DFT results

| crystal | space group | method | remark | formation energy [eV per atom] | lab value |
|---|---|---|---|---|---|
| Ge2BiSbSe5 | R3m | rev-vdW-DF2 | - | -0.27 | - |
| tin disulfide (SnS2) | I-42d | PET-MAD-S 1.6+D3(BJ) (machine-learned potential) | - | -0.50 | SnS2 (P-3m1): formation enthalpy -150 kJ/mol (298 K, thermochemical tables) |
| AuGaSeTe | R3m | vdW-DF-cx | doubtful: it includes the strain energy of another functional's geometry | -0.12 | - |
| TaHf | P-3m1 | PET-OMat-S (machine-learned potential) | - | 0.22 | - |
| ScAl5N6 | P3m1 | MACE-MPA-0 (machine-learned potential) | - | -1.43 | - |
| Hg3LiO2 | R-3m | GGA-PBEsol | - | -0.38 | - |
| SnIn3Cu4 | Pmm2 | LDA | doubtful: it includes the strain energy of another functional's geometry | 0.02 | - |
| SrLi2 | Fd-3m | LDA | - | 0.01 | - |
| LiAlPtSn | F-43m | GGA-PBEsol | - | -0.56 | - |
| BiRuLa2O6 | Fm-3m | GGA-PBE | doubtful: it includes the strain energy of another functional's geometry | -1.82 | - |
| AuCuSn2 | P-3m1 | r²SCAN+SOC | - | -0.09 | - |
| InPS2 | P-6m2 | r²SCAN | doubtful: it includes the strain energy of another functional's geometry | 0.20 | - |
| SnPbSeTe | R3m | revPBE | - | -0.39 | - |
| SnZn4Se4Te | R3m | PET-OMat-S (machine-learned potential) | - | -0.42 | - |
| TiLi5NAs2 | P4/mmm | GGA-PBEsol | - | -0.75 | - |
| Nb2TaHf2C5 | C2/m | r²SCAN | - | -0.92 | - |
| NbYCd2O6 | Fm-3m | SevenNet-l3i5 (machine-learned potential) | - | -1.86 | - |
| Cu3CdS2Se2 | P3m1 | GGA-PBE | - | -0.23 | - |
| SnZnPt6 | P4/mmm | GGA-PBEsol | doubtful: it includes the strain energy of another functional's geometry | -0.37 | - |
| VNb2Si6 | C222 | GGA-PBEsol | - | -0.62 | - |
| Ni3As | P6_3/mmc | GGA-PBEsol | - | -0.19 | - |
| TaNiSi4 | F222 | GGA-PBE | - | -0.07 | - |
| Ni5PtCoMn | Immm | GGA-PBEsol | - | -0.06 | - |
| GeSi2C2Sn | P3m1 | GGA-PBEsol | - | 0.47 | - |